C40 tantalum disilicide in P6422, -0.75% equibiaxial strain in (0001)
functional: DFT (r2SCAN)
volume per atom: 14 A^3/atom
experiment: unstrained TaSi2 (P6422): volume = 14.47 Å³/atom (diffraction)

AuAg2Sn3 in P63/mmc
functional: sX-LDA
DOS within ~0.4 eV of EF: 0.324 states/eV per atom

V5CrFe4 in P4/mmm
functional: SevenNet-l3i5 (machine-learned potential)
B0: 232 GPa

Y12AlSn3 in P4/mmm, [110], [001] shear strain component = +1.12%
functional: TM
DOS within ~0.4 eV of EF: 1.317 states/eV per atom

Na5NpO6 in C2/m, under biaxial strain of +2.25% in the (100) plane, other dimensions fixed
functional: DFT (r2SCAN)
frequency of the lowest Γ-point optical mode (negative values denote imaginary frequencies): 48.32 1/cm
mean clamped-ion dielectric constant: 3.157
long-wavelength index of refraction (isotropic average): 1.777

carbon dioxide in P42/mnm, at 4 gigapascals
functional: r2SCAN+rVV10
volume per atom: 11 A^3/atom
experiment: CO2 (Pa-3) at ambient pressure: volume = 14.82 Å³/atom (150 K, diffraction)

NbMo2Te6 in C2/m
functional: DFT (r2SCAN)
remark: doubtful: it includes the strain energy of another functional's geometry
formation energy: -0.3 eV/atom

BaY2N2 in I4/mmm
functional: SevenNet-l3i5 (machine-learned potential)
remark: without LO-TO splitting
maximum zone-center phonon frequency (no LO-TO splitting): 436 1/cm

SnGeSi6 in P1
functional: PET-OMat-S (machine-learned potential)
formation energy: 0.1 eV/atom

CaLiGa3 in I-4m2
functional: hybrid DFT (HSE06)
remark: without LO-TO splitting
maximum zone-center phonon frequency (no LO-TO splitting): 374 1/cm

SnCd3Se4 in I4/mmm
functional: DFT (PBEsol)
DOS within ~0.2 eV of EF: 0.181 states/eV per atom

TaMoS2Te2 in P3m1
functional: r2SCAN-L
DOS within ~0.4 eV of EF: 0.504 states/eV per atom

Li2ThBi2 in P-3m1, at 2 gigapascals
functional: LDA (VWN)
effective mass of electrons: 0.33 m_e

UNi2P2 in I4/mmm
functional: PBEsol+SOC
computed energy gap: 0.0 eV

Ga6Al2P5Sb3 in R3m, under biaxial strain of +1.6% in the (11-20) plane, other dimensions fixed
functional: DFT (PBEsol)
strain energy: 5.598 meV/atom
average in-plane stress (tensile positive): 2.423 GPa

Mg2Nb2O7 in C2/m
functional: WC
computed minimum direct band gap: 3.528 eV

TaPtSSe3 in P3m1
functional: DFT (PBEsol)
DOS within ~0.2 eV of EF: 0.376 states/eV per atom

B2 rhodium aluminide in Pm-3m, +1.5% equibiaxial strain in (001)
functional: AM05
DOS within ~0.2 eV of EF: 0.353 states/eV per atom
average band velocity magnitude at EF: 4.829 10⁵ m/s
strain energy: 6.682 meV/atom
average in-plane stress (tensile positive): 5.480 GPa

stannite-type Cu2CdSnTe4
functional: DFT-LDA
computed energy gap: 0.0 eV

chalcopyrite cadmium tin diarsenide, +1.5% equibiaxial strain in (001)
functional: sX-LDA
strain energy: 3.061 meV/atom
average in-plane stress (tensile positive): 1.208 GPa

CrAg5 in C2/m
functional: LAK
net magnetic moment μ: 0.0 μ_B/atom

CsPbBr3 in I4/mcm
functional: PET-OMat-S (machine-learned potential)
volume per atom: 42 A^3/atom
experiment: CsPbBr3 (Pnma): volume = 39.66 Å³/atom (293 K, diffraction)

LiTiPtGa in P-43m
functional: DFT (PBEsol)
reflectance (589 nm): 52.54 %
index of refraction at 589 nm: 3.907
k at 589 nm: 2.975
index of refraction at 193 nm: 1.347
k at 193 nm: 2.288

MgAlB4 in P6/mmm
functional: hybrid DFT (HSE06)
computed energy gap: 0.0 eV
experiment: MgAlB4 (phase not stated): band gap = 0 eV (a metal, no gap)